Calculated properties

Formula & Space group & System & Theory & Remark & Result & lab value \\
\hline
RuCu9Al2 & P-3m1 & at 5 GPa & LDA & - & density of states within about 0.4 eV of the Fermi level 0.463 states/eV per atom & - \\
PtCu & P4mm & -1.5% [100] uniaxial strain & LDA & - & density of states within about 0.2 eV of the Fermi level 0.751 states/eV per atom; energy relative to the unstrained cell 1.738 meV/atom; uniaxial stress, positive in tension -3.121 GPa & - \\
MgSnN2 & R3m & - & LDA & - & bulk modulus 126 GPa & - \\
ordered Cd$_{0.75}$Zn$_{0.25}$Se & P2$_1$ & +1.5% [001] uniaxial strain & r2SCAN & - & mean electron mass 0.10 m_e & - \\
InAlO$_3$ & R32 & +2.25% strain along the [1$\bar{1}$00] axis, no transverse cell relaxation & LDA & - & calculated band gap 2.32 eV & - \\
Mn$_2$Fe$_5$PtB$_4$ & Pm & - & PET-OMat-S (machine-learned potential) & - & lowest optical phonon at the zone centre (negative if imaginary) 115.1 cm⁻¹ & - \\
Ca2VNbO6 & P4/mmm & - & r2SCAN & doubtful: it includes the strain energy of another functional's geometry & energy of formation -3.09 eV/atom & - \\
Cd$_2$MnZnS$_4$ & Cm & - & MACE-MPA-0 (machine-learned potential) & without LO-TO splitting & top optical phonon 300 cm-1 & - \\
EuSrSe$_2$ & P4/mmm & - & PBE & - & energy of formation -2.05 eV/atom & - \\
LiVO2 & I41/amd & -2.4% uniaxial strain along [110] & MACE-MPA-0 (machine-learned potential) & - & volume 9.6 Å³/atom & - \\
low cristobalite (SiO$_2$) & - & - & PBEsol & without LO-TO splitting & top optical phonon 1185 cm-1 & highest zone-centre phonon = 1196 cm⁻¹ (powder, infrared spectroscopy) \\
NaMgVO4 & Cmcm & +2% uniaxial strain along [001] & PBEsol & - & volume 12.0 Å³/atom & - \\
Li$_2$BiNbO$_6$ & Amm2 & - & PBE & doubtful & hole mass (harmonic mean over directions) 3.237 m_e & - \\
Zr3SSe5 & - & sheet & PBE & - & electron affinity 5.12 eV & - \\
Fe$_3$CoNi$_8$ & P2/m & +2.25% strain along the [001] axis, no transverse cell relaxation & r2SCAN & - & density of states within about 0.4 eV of the Fermi level 0.570 states/eV per atom; spin polarisation near the Fermi level -48.80 %; largest spin moment on one atom 3.223 μB & - \\
Ge$_2$Si$_3$C$_3$Sn$_2$ & P3m1 & - & PBE & - & energy of formation 0.47 eV/atom & - \\
InGaN2 & P3m1 & +1.2% uniaxial strain along [0001] & PBEsol & without LO-TO splitting & top optical phonon 637 cm-1 & - \\
Y$_2$SbBi & R$\bar{3}$m & - & PET-OMat-S (machine-learned potential) & - & volume 30.8 Å³/atom & - \\
Gd3SbO7 & Cmcm & - & PBE+U & - & calculated gap between filled and empty bands at the mesh's k-points, which can be wider than the band gap (0 if under 0.1 eV) 2.70 eV & - \\
Rb2Se & P63/mmc & at 0.5 GPa & PBE & without LO-TO splitting & top optical phonon 122 cm-1 & - \\
Gd$_2$EuO$_3$ & Imm2 & +4.5% [100] uniaxial strain & r2SCAN & doubtful: the cells may be in different spin or electronic states, so their differences needn't come from the stated change & density of states within about 0.4 eV of the Fermi level 0.780 states/eV per atom; largest spin moment on one atom 6.861 μB & - \\
HfTi$_2$O$_6$ & C2 & - & SCAN & doubtful: it includes the strain energy of another functional's geometry & energy of formation -3.34 eV/atom & - \\
ordered W$_{0.5}$Mo$_{0.5}$S$_{0.25}$Se$_{1.75}$ & P3m1 & (0001)-plane biaxial strain: -2.4% & PBE0@PBE & - & calculated smallest direct gap 2.479 eV & - \\
Ba2HgFeS4 & P4/mmm & - & r2SCAN & - & net moment 0.41 μB/atom & - \\